First-principles data

V3MoC4 (P4/mmm) was studied in mBEEF, where its formation energy equals -0.30 eV per atom.
Tl2BiSbO8 (Immm) was studied in SCAN0, where its calculated band gap equals 1.06 eV.
Ag3NbS3Se (R3m) was studied in M06-SX (remark: doubtful), where its electron effective mass equals 1.18 electron masses.
Within SevenNet-0 (machine-learned potential), TiSiO4 (P21) is found to have a shear modulus (Hill average) of 22.26 GPa, a Young's modulus (Hill average) of 43.60 GPa, a Poisson's ratio (Hill average) of -0.021, a longitudinal speed of sound in a polycrystal of 4.586 km/s, a transverse speed of sound in a polycrystal of 3.276 km/s and an elastic Debye temperature of 398.0 K.
Within LDA+U, GdAu2Pb (Fm-3m) is found to have a density of states within about 0.2 eV of the Fermi level of 0.365 states/eV per atom, a mean Fermi velocity of 9.420 10⁵ m/s, a spin polarisation near the Fermi level of -0.35 % and a largest spin moment on one atom of 6.919 μB.
Co2SbO6 (P-31m) was studied in PET-OMat-S (machine-learned potential), where its bulk modulus equals 203 GPa.
ditungsten boride (I4/mcm) (-2.25% strain along [001], no Poisson relaxation) was studied in DFT (LDA), where its density of states within about 0.2 eV of the Fermi level equals 0.593 states/eV per atom.
Within DFT-HSE06, Cd3GeO (Pm-3m) (on the lattice of Ca3GeO) is found to have a calculated band gap of 0.00 eV.
Within EV93, W3ZrS7Te (P3m1) (under biaxial strain of +1.6% in the (0001) plane) is found to have a density of states within about 0.4 eV of the Fermi level of 0.177 states/eV per atom.
Within PET-OMat-S (machine-learned potential), Co2Ni7 (P-31m) is found to have a volume of 10.8 Å³ per atom.
Within HSE12, Co3AgAl4 (P3m1) (same cell size and shape as Co3CuAl4) is found to have a density of states within about 0.2 eV of the Fermi level of 0.214 states/eV per atom, a spin polarisation near the Fermi level of 28.44 % and a largest spin moment on one atom of 2.064 μB.
EuOI (P4/nmm) was studied in r2SCAN+D3(BJ), where its magnetic moment equals 2.00 μB per atom.
Within DFT-HSE06, Sn2GeZnSe4 (Pm) (remark: doubtful: it includes the strain energy of another functional's geometry) is found to have a formation energy of -0.42 eV per atom.
α-tungsten carbide (ε_[11-20] = -1.5%, uniaxial) was studied in DFT (LDA), where its density of states within about 0.2 eV of the Fermi level equals 0.121 states/eV per atom.
Within DFT-HSE06, silicon dioxide (P1) (+2% strain along [100], no Poisson relaxation) is found to have a calculated smallest direct gap of 7.495 eV, an energy relative to the unstrained cell of 2.640 meV/atom and a uniaxial stress, positive in tension of 2.783 GPa. In experiments on unstrained SiO2 (P42/mnm), the optical gap is 8.75 eV (single crystal, 290 K, optical absorption threshold).
Within DFT-r2SCAN, NiAg2Mn2O6 (R3) (under 6 GPa pressure) (remark: doubtful) is found to have a hole mass (harmonic mean over directions) of 4.605 m_e.
Within N12, BaRhSO6 (P312) (applied [0001]–[11-20] shear of +2.25%) (remark: doubtful: the cells may differ in a second way, such as a distortion that only some of them made, so their differences needn't come from the stated change) is found to have a calculated band gap of 0.00 eV.
Within DFT-PBEsol, SrCu2Se4 (I4_1/a) is found to have a formation energy of -0.56 eV per atom.
Zr3PdNiCuAl3 (P-6) (-0.75% biaxial strain in the (11-20) plane) was studied in MACE-MPA-0 (machine-learned potential), where its volume equals 16.7 Å³ per atom.
Within SevenNet-0 (machine-learned potential), MoPt5Cu4 (P4/mmm) (under biaxial strain of +1% in the (001) plane) is found to have a volume of 14.4 Å³ per atom.
Within SOGGA11, tetragonal calcium titanium oxide perovskite (ε_[110] = +0.75%, uniaxial) is found to have an energy relative to the unstrained cell of 0.334 meV/atom and a uniaxial stress, positive in tension of 1.816 GPa.
CeY2In3 (P4/mmm) was studied in HISS, where its calculated band gap equals 0.00 eV.
Cd3PbS3Se (P4/mmm) was studied in DFT-HSE06, where its calculated band gap equals 0.00 eV.
Within rVV10, C7H6N2 (P2_1) (under 1 GPa pressure) is found to have an electron effective mass of 2.78 electron masses.
Within DFT-PBEsol, Cu6GaSb (Pmm2) (under 15 GPa pressure) is found to have a calculated band gap of 0.00 eV.
Rh4CoSi2 (R-3m) was studied in DFT-r2SCAN, where its elastic constant C13 equals 165.5 GPa, its elastic constant C33 equals 340.0 GPa, its elastic constant C44 equals 98.28 GPa, its largest spin moment on one atom equals 1.957 μB, its Poisson's ratio (Hill average) equals 0.333 and its longitudinal speed of sound in a polycrystal equals 6.067 km/s.
CsCuBr2 (P4/nmm) was studied in DFT-r2SCAN, where its volume equals 31.8 Å³ per atom.
Within rev-vdW-DF2, SnTe3 (Pmmn) is found to have a volume of 31.9 Å³ per atom.
VFe2Al (Fm-3m) (-1% biaxial strain in the (001) plane) was studied in DFT-PBEsol, where its volume equals 11.1 Å³ per atom.
IrSbTe (P2_1/c) was studied in DFT-HSE06, where its calculated smallest direct gap equals 1.035 eV.
Na2LiWO3H3 (R3) was studied in DFT-r2SCAN (remark: doubtful), where its hole mass (harmonic mean over directions) equals 8.806 m_e.
Within optB88-vdW, PdHF6 (C2/m) (under biaxial strain of -0.75% in the (001) plane) is found to have a volume of 11.4 Å³ per atom.